Crystal  Symmetry  Method  Remark  Vickers hardness (empirical model) [GPa]  Speed of sound (longitudinal, polycrystalline) [km/s]  Speed of sound (shear waves, polycrystal) [km/s]  Debye temperature from elastic constants [K]  measured
diamond-cubic Ge  Fd-3m  GGA-PBE  -  6.650  4.858  2.958  337.4  microindentation hardness 800 kgf/mm² (single crystal), longitudinal speed of sound 5.41 km/s, transverse speed of sound 3.18 km/s (298 K, quasi-isotropic), Debye temperature 374 K (diamond, 300 K)
alpha-elemental tin  No. 227  MACE-MPA-0 (machine-learned potential)  -  1.618  3.027  1.395  142.0  Debye temperature 210 K (gray); Sn (I41/amd): Vickers hardness 0.0647 GPa (polycrystal, load 0.49 N, 298 K, Vickers microhardness), longitudinal speed of sound 3.3 km/s (isotropic), transverse speed of sound 1.67 km/s (293 K, isotropic solid)
gamma-germanium(IV) nitride  -  PET-OMat-S (machine-learned potential)  -  24.04  8.152  5.008  757.8  Vickers hardness 28 GPa (γ, spinel)
In4SbAs3  P-43m  GGA-PBEsol  doubtful  2.494  3.619  1.716  185.3  -
cubic ordered GaSb$_{0.25}$As$_{0.75}$  No. 215  PBE+D3(BJ)  doubtful  5.452  4.545  2.617  297.4  -
cubic ordered InSb$_{0.75}$As$_{0.25}$  No. 215  r²SCAN  -  3.424  3.703  2.018  207.8  -
elemental silicon  -  SevenNet-0 (machine-learned potential)  -  7.720  8.524  4.727  573.9  microindentation hardness 1150 kgf/mm², longitudinal speed of sound 8600 m/s, transverse speed of sound 5.84 km/s (approximate, anisotropic), Debye temperature 645 K (single crystal, 280 K)
c-boron nitride  -  PET-OMAD-S (machine-learned potential)  -  50.93  15.20  9.789  1775  Knoop hardness 4500 kgf/mm² (cubic, abrasive grain), longitudinal speed of sound 16000 m/s (zinc blende, orientational average, inelastic X-ray scattering), transverse speed of sound 10780 m/s (zinc blende, average calculated from measured elastic moduli), Debye temperature 1860 K (calorimetric, T→0 limit from published cryogenic heat capacities)
SnGe  F-43m  PET-OMat-S (machine-learned potential)  -  4.077  3.870  2.258  240.0  -
cubic indium(III) nitride  No. 216  r²SCAN+D4  -  8.321  5.589  2.830  378.4  InN (P63mc): Vickers hardness 11.2 GPa; InN (wurtzite, P63mc): Debye temperature 660 K (calorimetric, calorimetry)
gallium(III) arsenide  -  GFN1-xTB (tight binding)  -  4.474  4.376  2.438  279.8  Knoop hardness 7.5 GPa (sphalerite, single crystal, 25 g load, varies with orientation), longitudinal speed of sound 5.24 km/s, transverse speed of sound 3.35 km/s (single crystal, 300 K, piezoelectrically active shear mode), Debye temperature 356 K (210 K, calorimetric)
cubic ordered In$_{0.75}$Ga$_{0.25}$P  No. 215  PET-OMat-S (machine-learned potential)  -  5.033  4.887  2.729  309.5  -
cubic In$_{4}$N$_{3}$P  No. 215  r²SCAN  -  6.772  5.286  2.691  343.6  -
cubic In$_{4}$AsN$_{3}$  No. 215  GGA-PBE  -  5.662  4.750  2.439  304.9  -
indium(III) antimonide  -  GGA-PBE  -  2.998  3.430  1.913  191.7  Knoop hardness 2.2 GPa, longitudinal speed of sound 3.4 km/s, transverse speed of sound 1.91 km/s (293 K), Debye temperature 203 K
cubic Ge$_{3}$C$_{5}$  No. 215  PET-OMat-S (machine-learned potential)  -  28.00  8.972  5.767  865.2  -
GaAl3N4  P-43m  SevenNet-l3i5 (machine-learned potential)  -  16.12  9.176  5.206  777.4  -
cubic ordered Al$_{0.25}$In$_{0.75}$P  No. 215  PET-OMat-S (machine-learned potential)  -  5.113  5.156  2.861  325.1  -
zinc-blende InP  F-43m  GFN1-xTB (tight binding)  -  3.921  4.755  2.392  267.3  Knoop hardness 535 kgf/mm², or 5.25 GPa (cubic, 298 K), longitudinal speed of sound 5.13 km/s, transverse speed of sound 3.1 km/s (zincblende, 300 K), Debye temperature 321 K
cubic Ge$_{5}$C$_{3}$  No. 215  GFN1-xTB (tight binding)  -  10.20  6.239  3.534  471.1  -
indium(III) arsenide  -  GGA-PBE  -  3.812  3.929  2.179  233.5  Knoop hardness 380 kgf/mm² (25 g load, orientation-dependent), longitudinal speed of sound 4.2 km/s, transverse speed of sound 2.35 km/s, Debye temperature 249 K (bulk value)
Al4AsP3  P-43m  MACE-MPA-0+D3(BJ) (machine-learned potential)  -  6.380  7.531  3.912  474.5  -
zinc-blende BP  F-43m  PET-OMat-S+D3(BJ) (machine-learned potential)  -  23.47  10.99  7.148  1037  microindentation hardness 37 GPa (sphalerite, low-temperature form), Debye temperature 985 K
Al2PAs  P213  PET-OMAD-S (machine-learned potential)  -  6.156  6.176  3.485  426.8  -